GGA-PBEsol run on Cs₂GeI₆ (Fm3̄m), ε = -3.6% along [110], all other strain components zero (remark: without LO-TO splitting) finished: highest Γ-point phonon frequency = 167 cm-1
GGA-PBE run on stannite CuInSe₄Zn₂, 2 GPa (remark: without LO-TO splitting) finished: highest Γ-point phonon frequency = 219 cm-1
PET-OMat-S (machine-learned potential) run on PdSb₂Sn (R3m) (remark: without LO-TO splitting) finished: highest Γ-point phonon frequency = 185 cm-1
PET-OMat-S (machine-learned potential) run on Bi₂NiO₈Sn (C2/m) (remark: without LO-TO splitting) finished: highest Γ-point phonon frequency = 619 cm-1
PET-OMAD-S (machine-learned potential) run on wurtzite InSb (P6₃mc), +1.5% [11̄00] uniaxial strain (remark: without LO-TO splitting) finished: highest Γ-point phonon frequency = 172 cm-1; vs expt.: unstrained InSb (F-43m): highest zone-centre phonon 179.5 cm⁻¹ (300 K, THz-TDS and far-FTIR reflectivity)
GGA-PBE run on AlInN₂ (P3m1), (0001) plane strained biaxially by +1.5% (remark: without LO-TO splitting) finished: highest Γ-point phonon frequency = 676 cm-1
SevenNet-l3i5 (machine-learned potential) run on In₂SeTe, nanosheet, uniaxial strain of +1% in the sheet plane, transverse to the shortest primitive vector (remark: without LO-TO splitting) finished: highest Γ-point phonon frequency = 193 cm-1
GGA-PBE run on Br₆Cs₂CuIn (Fm3̄m) (remark: without LO-TO splitting) finished: highest Γ-point phonon frequency = 144 cm-1
rev-vdW-DF2 run on KSn2AsBr2 (P-6m2) (remark: without LO-TO splitting) finished: highest Γ-point phonon frequency = 159 cm-1
PET-MAD-S 1.6 (machine-learned potential) run on rock-salt NSc (remark: without LO-TO splitting) finished: highest Γ-point phonon frequency = 364 cm-1; vs expt.: NSc (Fm-3m): highest zone-centre phonon 340.7 cm⁻¹ (film, spectroscopic ellipsometry)
PBE+D3(BJ) run on cubic GeMg₂, cell parameters taken from Mg₂Si (remark: without LO-TO splitting) finished: highest Γ-point phonon frequency = 272 cm-1
SevenNet-l3i5 (machine-learned potential) run on CsMn₂O₆Y (P6̄m2) (remark: without LO-TO splitting) finished: highest Γ-point phonon frequency = 656 cm-1